Computed values

1. HfS4Zr in C2/m, No. 12, 2D sheet, 1 monolayer: revTPSS calculated minimum direct energy gap 1.172 eV
2. BeCdZnSe3 in P3m1, (11-20) surface, 5.9 Å film: HSE06@PBE calculated minimum direct energy gap 2.907 eV
3. aluminum monoxycarbide (010) in Ima2, No. 46, 7.8 Å slab: r2SCAN meta-GGA calculated minimum direct energy gap 0.905 eV
4. Ca3SSe2 in P-6m2, No. 187: r²SCAN+rVV10 calculated minimum direct energy gap 3.391 eV
5. Mg2N4SiSn (100) in I-4, No. 82, 4.7 Å slab: DFT (PBEsol) calculated minimum direct energy gap 1.018 eV
6. hafnia (100) in P42/nmc, No. 137, 9.0 Å slab: HSE06@PBE calculated minimum direct energy gap 4.931 eV; vs expt.: bulk HfO2 (monoclinic, P21/c): smallest direct gap = 5.61 eV (powder, 300 K, diffuse reflectance)
7. AlAs3GaIn (11-20) in P3m1, No. 156, 4.2 Å slab: HSE06@PBE calculated minimum direct energy gap 2.455 eV
8. LaNbO8Si2 (100) in I-4m2, No. 119, 3.5 Å slab: PBE0@PBE calculated minimum direct energy gap 4.161 eV
9. IGZO in R3m, No. 160: HSE06+D3(BJ) calculated minimum direct energy gap 3.001 eV; vs expt.: InGaZnO4 (R-3m): band gap = 3.5 eV (single crystal)
10. S4SeZn5 in R3m, No. 160: DFT (PBE) calculated minimum direct energy gap 1.458 eV
11. MoSeTe in P3m1, sheet, 1 layer: SCAN calculated minimum direct energy gap 1.495 eV
12. CaCl2 in Fm-3m, (110) surface, 4.7 Å film: HSEsol calculated minimum direct energy gap 5.962 eV; vs expt.: bulk CaCl2 (Pnnm): band gap = 10.5 eV (single crystal, XPS and quantum yield)
13. HfSe4Zr in C2/m, No. 12, 2D sheet, 2-layer stack: PBE+D3(BJ) calculated minimum direct energy gap 0.313 eV
14. zincblende aluminum phosphide in F-43m, No. 216: DFT-LDA calculated minimum direct energy gap 3.063 eV; vs expt.: smallest direct gap = 3.6 eV (cubic, 4.2 K, at Γ point)
15. wurtzite CdTe in P63mc, (10-10) surface, 16.1 Å film: GLLB-SC calculated minimum direct energy gap 1.921 eV; vs expt.: CdTe (wurtzite, P63mc): band gap = 1.53 eV (nanostructure, micro-photoluminescence)
16. O4SiSn (100) in P-421m, No. 113, 6.8 Å slab: HSE06@PBE calculated minimum direct energy gap 3.705 eV
17. MoWS4 in C2/m, sheet, 2 layers: DFT (PBE) calculated minimum direct energy gap 1.661 eV; vs expt.: bulk MoWS4 (alloy, P63/mmc): smallest direct gap = 1.85 eV (photoluminescence)
18. AsBeLi in P4/nmm, No. 129: DFT-LDA calculated minimum direct energy gap 1.304 eV
19. BaCl4Sr (101) in P4/mmm, No. 123, 4.1 Å slab: PBEsol+D3 calculated minimum direct energy gap 5.493 eV
20. InSb3Te6 in Cm, No. 8, 2D sheet, 1 monolayer: DFT-LDA calculated minimum direct energy gap 0.736 eV
21. LiNOSi in Pca21, No. 29: DFT (PBEsol) calculated minimum direct energy gap 5.512 eV
22. BC8 silicon (110), H-capped slab of thickness 4.7 Å: HSE06 hybrid DFT calculated minimum direct energy gap 2.917 eV; vs expt.: bulk Si (BC8, Ia-3): band gap = 0.03 eV (direct)
23. GeO4Si in Cmmm, No. 65: HSE06 hybrid DFT calculated minimum direct energy gap 5.119 eV
24. Ag2AlAs2GaI2 (100) in C2, No. 5, 15.3 Å slab: HSE06@PBE calculated minimum direct energy gap 1.500 eV